{"compound": "triclinic cupric tungstate", "experimental value": "a = 4.709, b = 5.845, c = 4.884 Å (triclinic cuproscheelite, powder x-ray diffraction, on the paper's own axes)", "method": "GGA-PBEsol", "unit-cell parameter a [Å]": 4.696, "lattice constant b [Å]": 4.872, "lattice constant c [Å]": 5.889, "lattice angle α [°]": 87.35, "angle between the a and c axes [°]": 82.06, "lattice angle γ [°]": 86.88}
{"compound": "γ-trigermanium tetranitride", "experimental value": "a = 8.213 Å (γ, spinel)", "method": "HSE06+D3", "unit-cell parameter a [Å]": 8.134}